DFT results

r2SCAN run on Rh6BaSiSb3 (space group P-6m2) finished: volume per atom = 17.8 A^3/atom
r2SCAN run on Al2CuPt2CoTi2 (space group P-4m2) finished: volume per atom = 14.1 A^3/atom
r2SCAN run on Rh9VTa2 (space group P4/mmm) finished: volume per atom = 14.1 A^3/atom
r²SCAN+U run on BiFeSc2O6 (space group R3) finished: volume per atom = 12.3 A^3/atom
r2SCAN run on InFeY2 (space group P4/mmm) finished: volume per atom = 24.0 A^3/atom
r2SCAN run on TaWC (space group P3m1) finished: volume per atom = 13.1 A^3/atom
r²SCAN+U run on elpasolite CrKRb2F6 finished: volume per atom = 17.1 A^3/atom [experimental value: volume = 17.14 Å³/atom (diffraction)]
r2SCAN run on Mo2CrB2 (space group P4/mbm) finished: volume per atom = 10.6 A^3/atom
r2SCAN run on Al19Ni5Y3 (space group Cmcm) finished: volume per atom = 16.0 A^3/atom
r2SCAN run on CuCeOS (space group P4/nmm) finished: volume per atom = 16.4 A^3/atom [experimental value: volume = 16.06 Å³/atom (diffraction)]
r²SCAN+rVV10 run on Ce3PbCs3Te8 (space group R-3m) finished: volume per atom = 43.0 A^3/atom
r2SCAN run on NiTi6As2 (space group P-62m) finished: volume per atom = 15.5 A^3/atom